Calculated properties

compound	space group	functional	computed band gap Eg [eV]	expt.
delafossite CuInO2	R-3m	PBE0	2.44	-
Pb4Ga4GeS12	P-42_1c	r²SCAN+D3	2.61	band gap = 2.28 eV (optical absorption edge)